Computed values

When Fe<sub>2</sub>MnNi<sub>6</sub>Pd<sub>3</sub> (space group Pm) is calculated with PBEsol, the calculated band gap is 0.0 eV. When C<sub>3</sub>Hf<sub>2</sub>NTi<sub>2</sub> (space group R3m) is calculated with PET-OMAD-S (machine-learned potential) (remark: without LO-TO splitting), the highest zone-center phonon is 696 cm-1. When Hf<sub>2</sub>Si<sub>8</sub>TiW (space group C222) (+2.25% shear strain between [001] and [100]) is calculated with r2SCAN, the density of states within about 0.4 eV of the Fermi level is 0.285 states/eV per atom. When CoS<sub>2</sub>Sb<sub>6</sub> (space group P-62m) is calculated with PBEsol, the formation energy is 0.2 eV/atom. When MgCaZnO3 (space group P3m1) is calculated with PBEsol, the shear modulus (Hill average) is 20.46 GPa, the Young's modulus (Hill average) is 57.66 GPa, the elastic constant C11 is 157.8 GPa, the elastic constant C12 is 80.62 GPa and the elastic constant C13 is 68.78 GPa. When Sb<sub>2</sub>SnTe<sub>4</sub> (space group I-4m2) (-2% uniaxial strain along [001]) is calculated with PBEsol, the volume is 32 Å³/atom. In the lab, unstrained Sb2SnTe4 (R-3m) shows a volume of 31.94 Å³/atom (diffraction). We ran r2SCAN on AlInMgO<sub>4</sub> (space group R3m) (+1% uniaxial strain along [1-100]) and found that its energy relative to the unstrained cell is 0.638 meV/atom and its uniaxial stress, positive in tension is 1.841 GPa. We ran PBEsol on ε-tantalum(III) nitride (space group P-62m) (+3% biaxial strain in the (0001) plane) and found that its volume is 12 Å³/atom. In experiments on unstrained TaN (P-62m), the volume is 11.34 Å³/atom (diffraction). We ran PBE on AlGa<sub>3</sub>O<sub>8</sub>Zn<sub>2</sub> (space group R-3m) and found that its hole mass (harmonic mean over directions) is 1.939 m_e. When GeN<sub>4</sub>Si<sub>2</sub> (space group R3m) (-1.5% uniaxial strain along [0001]) is calculated with HSE03, the calculated band gap is 3.5 eV. When CoFe<sub>2</sub>Mn (space group P2/m) (-1% biaxial strain in the (001) plane) is calculated with PBE, the density of states within about 0.2 eV of the Fermi level is 1.258 states/eV per atom, the spin polarisation near the Fermi level is 33.17 %, the largest spin moment on one atom is 2.280 μB, the energy relative to the unstrained cell is 2.337 meV/atom and the mean in-plane stress, positive in tension is -3.328 GPa. When manganese monotelluride (MnTe) (space group P6<sub>3</sub>/mmc) (+1% biaxial strain in the (0001) plane) is calculated with r2SCAN, the largest spin moment on one atom is 4.123 μB. Experimentally, MnTe (P63/mmc) has an ordered moment of 4.62 μB (for Mn, at 2 K, by neutron diffraction, on a single crystal). We ran PET-OMat-S (machine-learned potential) on CoO<sub>2</sub>Zn (space group P3m1) (remark: not the ground state; without LO-TO splitting) and found that its highest zone-center phonon is 515 cm-1. We ran LDA on Cd3ZnTe2Se2 (space group Cmm2) and found that its longest distance from Cd to its first shell of neighbours is 2.756 Å. When Ag (space group Fm-3m) is calculated with revPBE, the volume is 18 Å³/atom. Experimentally, Ag (Fm-3m) has a volume of 16.87 Å³/atom (diffraction). We ran PET-OMAD-S (machine-learned potential) on Na<sub>4</sub>O<sub>9</sub>P<sub>2</sub>Ti (space group Cmme) (+2% uniaxial strain along [001], other dimensions held) and found that its lowest optical phonon at the zone centre (negative if imaginary) is -119.8 cm⁻¹. When gallium(III) antimonide (GaSb) (space group I-4m2) is calculated with PBEsol, the density of states within about 0.2 eV of the Fermi level is 0.377 states/eV per atom and the mean Fermi velocity is 12.36 10⁵ m/s. We ran SevenNet-0+D3(BJ) (machine-learned potential) on 24R-carborundum (space group R3m) (+3.6% shear strain between [0001] and [1-100]) and found that its energy relative to the unstrained cell is 4.429 meV/atom and its shear stress is 3.842 GPa. When B<sub>3</sub>O<sub>7</sub>PbV (space group Cmme) is calculated with PBE+U, the volume is 10 Å³/atom. When HfS<sub>2</sub>Se<sub>2</sub>Ta (space group Pm) is calculated with PBE+D3(BJ), the volume is 21 Å³/atom. When cobalt monoboride (CoB) (space group Pnma) is calculated with TPSS, the calculated band gap is 0.0 eV. As measured, it has a band gap of 0 eV (a metal, no gap). When zinc-blende cadmium(II) selenide (+3% uniaxial strain along [001], other dimensions held) is calculated with PET-OMat-S (machine-learned potential) (remark: without LO-TO splitting), the highest zone-center phonon is 148 cm-1. Experiment gives unstrained CdSe (zincblende, F-43m) a zone-centre TO phonon of 169 cm⁻¹ (300 K). When monoclinic aluminum orthoniobate is calculated with PBE (remark: doubtful), the electron effective mass is 1.40 m_e. When HfO2 (space group C2/m) is calculated with vdW-DF2, the calculated band gap is 4.7 eV. Experimentally, HfO2 (phase not stated) has a band gap of 5.65 eV (300 K). When hcp lanthanum metal (space group P6<sub>3</sub>/mmc) (+0.8% biaxial strain in the (0001) plane) is calculated with BLYP, the density of states within about 0.2 eV of the Fermi level is 2.165 states/eV per atom, the energy relative to the unstrained cell is 0.798 meV/atom and the mean in-plane stress, positive in tension is 0.278 GPa. We ran PET-MAD-S 1.6 (machine-learned potential) on cubic double perovskite BiCs<sub>2</sub>I<sub>6</sub>Na (-0.75% biaxial strain in the (111) plane) and found that its energy relative to the unstrained cell is 0.323 meV/atom and its mean in-plane stress, positive in tension is -0.160 GPa. When indium monophosphide (InP) is calculated with GFN1-xTB (tight binding) (remark: without LO-TO splitting), the highest zone-center phonon is 333 cm-1. As measured, it has a highest zone-centre phonon of 304 cm⁻¹ (at room temperature, by Raman scattering, on a single crystal). We ran r2SCAN0 on TiO2 (space group P42/nmc) and found that its calculated band gap is 5.0 eV. In the lab, TiO2 (anatase, I41/amd) shows a band gap of 3.2 eV. We ran PBE on Al<sub>2</sub>HfO<sub>6</sub>Sn (space group P4/mmm) (at 6 GPa) and found that its volume is 10 Å³/atom. When AlGaN<sub>3</sub>Sc (space group I4mm) is calculated with PBE (remark: without LO-TO splitting), the highest zone-center phonon is 698 cm-1. We ran LDA on AlN<sub>2</sub>Y (space group P3m1) and found that its hole mass (harmonic mean over directions) is 1.864 m_e. We ran PBE on HgSeTeZn (space group P3m1) and found that its lowest optical phonon at the zone centre (negative if imaginary) is 29.96 cm⁻¹.